## ordered Hf0.5Zr0.25Ti0.25Si in Pm
TPSS results
average DOS within approximately ±0.2 eV of the Fermi level: 0.259 states/eV per atom

## NiRu2Co in P-6m2, on the lattice of MoRu2Co
DFT-PBE results
remark: doubtful: the run may have ended in a false, metastable or unconverged electronic or spin state
average DOS within approximately ±0.2 eV of the Fermi level: 1.630 states/eV per atom
mean Fermi speed: 2.457 10⁵ m/s
largest atomic spin magnetic moment: 0.000 μB

## monoclinic gallium oxide, +3% uniaxial strain along [010]
GFN1-xTB (tight binding) results
atomic volume: 11 Å3/atom
experiment: unstrained Ga2O3 (C2/m): volume 10.44 Å³/atom (273 K, diffraction)

## Pb2ZrSnO6 in P4/mmm, on the lattice of Ba2ZrSnO6
DFT-PBEsol results
avg. NN distance rNN: 2.239 angstrom
mean distance between the lead site and the 12 closest atoms: 2.944 angstrom

## GaAlPSb in R3m
PET-OMat-S (machine-learned potential) results
formation energy from the elements: -0.3 eV atom⁻¹

## CsCl-type RbI in Pm-3m
DFT-PBE results
atomic volume: 45 Å3/atom
experiment: RbI (Fm-3m): volume 49.21 Å³/atom (diffraction)

## TaGeSi in P3_212
MS2 results
remark: doubtful: it includes the strain energy of another functional's geometry
formation energy from the elements: -0.3 eV atom⁻¹

## BYNO in Fm-3m
DFT-PBEsol results
remark: without LO-TO splitting
highest phonon wavenumber at q = 0 (without LO–TO splitting): 806 cm-1
experiment: highest zone-centre phonon 806 cm⁻¹ (powder, Raman)